KAsSeS (Cm, monoclinic) | DD-r2SCANH with spin-orbit coupling | excess of the least direct gap over the band gap by DD-r2SCANH 0.20 eV
Li2(N3)Cl (P21/m, monoclinic) | PBE | net moment 0.0 μB/atom
Rb2HfF6 (I4/m, tetragonal) | PBE0 | computed least direct gap 9.56 eV | density 3.64 g/cm³ | energy above competing phases 21 meV/atom
Sr2ZnTeO6 (C2/m, monoclinic) | HSE06 | net moment 0.0 μB/atom
SrSeO4 (Cmcm, orthorhombic) | HSE06 | computed band gap 6.0 eV
Hf9Os3AlSi (P63/mmc) | r2SCAN | density 13.88 g/cm³ | energy above competing phases 71 meV/atom | cohesive energy 6.92 eV/atom | states at Fermi level 0.76 per eV per atom
Sr3Fe3O8 (Cm, monoclinic) | r2SCAN | volume 12 Å³/atom
MoCrP2 (P63/mmc) | r2SCAN | net moment 0.0 μB/atom
Mg3N2 (R-3c, rhombohedral) | HSE06 | computed least direct gap 2.31 eV; vs experiment: Mg3N2 (Ia-3): band gap = 2.8 eV
K2AgAuI6 (C2/m) | r2SCAN+rVV10 | density 4.96 g/cm³ | energy above competing phases 11 meV/atom | cohesive energy 2.51 eV/atom
beta-Rb2C2O4 | HSE06 | computed band gap 4.7 eV
Ba2BiScO6 (R-3, rhombohedral) | PBE | computed least direct gap 1.67 eV
Cu2MgO4 (Imma, orthorhombic) | r2SCAN | density 5.13 g/cm³ | energy above competing phases 116 meV/atom | cohesive energy 4.16 eV/atom | states at Fermi level 0.25 per eV per atom
YIn2N3 (Cmc21) | HSE06 | computed least direct gap 2.27 eV
Ga3RhO6 (R3, rhombohedral) | HSE06 | computed band gap 3.9 eV
KCN (Imm2, orthorhombic) | r2SCAN | volume 23 Å³/atom
Ba2P7Br (P21/m, monoclinic) | r2SCAN | net moment 0.0 μB/atom
VReO6 (P1, triclinic) | r2SCAN+rVV10 | bulk modulus 51 GPa
AgMn2Te4 (Fd-3m) | r2SCAN | energy of formation -0.4 eV/atom
PbI2 (P-62c, hexagonal) | PBE | net moment 0.0 μB/atom
Ba2SrMoO6 (R3, rhombohedral) | r2SCAN | density 5.50 g/cm³ | energy above competing phases 99 meV/atom | cohesive energy 5.62 eV/atom
LaCuAcO4 (I4mm) | r2SCAN+rVV10 | energy of formation -2.9 eV/atom
Zn3VSiN5 (P21, monoclinic) | the RPA on the volume (on PBEsol's orbitals) | volume by the RPA 11.21 Å³ per atom
Tl2SnF6 (P-3m1, trigonal) | HSE06 | net moment 0.0 μB/atom
KCrBr3 (Pnma, orthorhombic) | r2SCAN fit to orders, mean field | mean-field Curie temperature by the fit to orders 346 K
Ca3CoFe4O12 (I41/acd) | r2SCAN+U | computed band gap 0.4 eV
Tl2MnPdF6 (I4/mmm, tetragonal) | r2SCAN+U fit to orders, Monte Carlo | Néel temperature by the fit to orders 16 K
Si3H3OBr7·2H2O (P1) | r2SCAN | net moment 0.0 μB/atom
Zr6CoAu (Pm-3, cubic) | r2SCAN | energy of formation -0.1 eV/atom
SrNi2Ge2 (I4/mmm, tetragonal) | r2SCAN | density 6.52 g/cm³ | energy above competing phases -16 meV/atom | cohesive energy 4.29 eV/atom | states at Fermi level 0.59 per eV per atom
AgHTeO3 (P21, monoclinic) | r2SCANh | computed band gap 3.5 eV
rock-salt CsCl | r2SCAN | net moment 0.0 μB/atom